DFT results

Compound & Symmetry & System & expt. & Method & Result \\
\hline
NbPtIn & P-62m & - & - & PBEsol & formation energy -0.32 eV atom⁻¹ \\
C$_{8}$H$_{6}$BrN$_{3}$O$_{2}$ & P$\bar{1}$, no. 2 & - & - & HSE06+D3(BJ) & calculated energy gap 3.84 eV \\
C$_{2}$H$_{12}$Al$_{2}$N$_{2}$ & P2$_{1}$/c, no. 14 & - & - & rVV10 & harmonic mean of the directional hole effective masses 1.876 m_e \\
iridium oxide (IrO$_{2}$) & Pa$\bar{3}$, no. 205 & external pressure of 5 GPa & IrO2 (P42/mnm) at ambient pressure: volume = 10.68 Å³/atom (diffraction) & PBEsol & mean atomic volume 9.5 Å³/atom \\
B1 thallium(I) chloride & - & +2% biaxial strain in (110), no Poisson relaxation & unstrained TlCl (Pm-3m): electronic permittivity = 5, refractive index = 2.247 (at 589 nm) & PBEsol & minimum optical phonon frequency ω$_{min}$ at the Γ point (imaginary modes negative) 58.02 cm^-1; orientationally averaged electronic relative permittivity ε$_{r}$,∞ 4.447; n$_{avg}$ (long-wavelength limit, mean over directions) 2.109 \\
URhGa & P-62m & - & - & PBEsol & mean atomic volume 17.8 Å³/atom \\
NaScTe$_{2}$ & R$\bar{3}$m, no. 166 & - & - & PBEsol & minimum optical phonon frequency ω$_{min}$ at the Γ point (imaginary modes negative) 92.65 cm^-1 \\
MgLa$_{2}$ & I4/mmm, no. 139 & - & - & r2SCAN+rVV10 & mean atomic volume 32.7 Å³/atom \\